{"compound": "MgLu3Rh3ZnCu", "space_group": "Pm", "method": "DFT-r2SCAN", "volume [Å³ per atom]": 18.2}
{"compound": "orthorhombic CdCl2", "space_group": "Fdd2", "method": "DFT-r2SCAN", "volume [Å³ per atom]": 30.1, "experiment": "CdCl2 (R-3m): volume 24.94 Å³/atom (diffraction)"}